Computed values

formula, symmetry, case, functional, atomic volume [Å³/atom], expt.
Fr2Cs2CuBr3, "Cmmm, orthorhombic", -, GGA-PBEsol, 47.7, -
antifluorite dimagnesium silicide, -, -1.2% uniaxial strain parallel to [001], PET-MAD-S 1.6 (machine-learned potential), 21.0, unstrained Mg2Si (Fm-3m): volume = 21.22 Å³/atom (diffraction)